Simulation summary

Task: estimate the GGA-PBE result for KO3Br in R3m (-2% biaxial strain in the (0001) plane).
Answer: me* 0.92 mₑ

Task: estimate the AM05 result for tetragonal Sr2ZrMnO6 in P4/mmm, #123 (remark: not the ground state).
Answer: atomic volume 12.7 A^3/atom

Q: What does GGA-PBEsol give for Lu2CoAl8 in P4/mmm (at 6 GPa)?
A: The atomic volume is 16.1 A^3/atom.

Q: What does HSE give for a freestanding sheet of Ge2MoCrTe6 (+2% uniaxial strain in its plane, at right angles to a shortest lattice vector)?
A: The highest spin moment of any atom is 3.389 Bohr magnetons.

Q: What does GGA-PBEsol give for a freestanding sheet of Y2Se2Te?
A: The ionization energy is 5.83 eV.

Task: estimate the GGA-PBE result for Co in Fm-3m.
Answer: average DOS within approximately ±0.2 eV of the Fermi level 1.164 states/eV per atom, mean carrier speed at the Fermi energy 3.767 10⁵ m/s, spin polarization near EF -73.87 %, Voigt–Reuss–Hill shear modulus 104.0 GPa, E_VRH 267.2 GPa and second-order elastic constant C11 290.3 GPa
When it is measured, the Young's modulus is 199.7 GPa (β (fcc), 298 K) and the C11 is 225 GPa (298 K). When Co (P63/mmc) is measured, the shear modulus is 80 GPa (298 K).

Q: What does DFT-LDA give for β-Si3N4 in P63/m, #176 (started as P63/m)?
A: The relative energy E_rel (reference: I-43d structure) is -77.42 meV per atom.

Q: What does r²SCAN give for orthorhombic Hg3SeTe2 in Imm2, #44 (remark: doubtful: it includes the strain energy of another functional's geometry)?
A: The formation energy is -0.20 eV/atom.